First-principles data

Crystal  Space group  System  experiment  Theory  Result
C13H17Br2N5O2Pt  P-1  -  -  rVV10  lowest optical phonon at the zone centre (negative if imaginary) 20.12 cm⁻¹
Ag3 Cu2 F7  I4/mmm  at a pressure of 16 GPa  -  r2SCAN meta-GGA  calculated band gap 0.00 eV
B1 Ga1 N2  Pmma  -  -  rev-vdW-DF2  lowest optical phonon at the zone centre (negative if imaginary) -44.62 cm⁻¹
Ag6 Cu1 Ni3 Ru6  Fmm2  -  -  r2SCAN meta-GGA  lattice constant a 8.595 Å; lattice constant b 10.58 Å; lattice constant c 10.02 Å; density 10.89 g/cm³; mean distance to the nearest neighbour 2.606 Å; shortest distance from Cu to its first shell of neighbours 2.643 Å
B1 zinc monoxide  -  uniaxially strained by -1% along [111]  unstrained ZnO (P63mc): band gap 3.2 eV (bulk)  HSE06 hybrid DFT  calculated band gap 2.73 eV
Bi2 S1 Se1 Te1  C2/m  -  -  rev-vdW-DF2  calculated band gap 0.18 eV
10H-carborundum  P3m1  -  volume 10.34 Å³/atom (diffraction)  DFT (PBEsol)  volume 10.4 Å³/atom
As1 B1 Mn1 O1  Pmc21  at a pressure of 6 GPa  -  PBEsol+U  largest spin moment on one atom 4.042 μB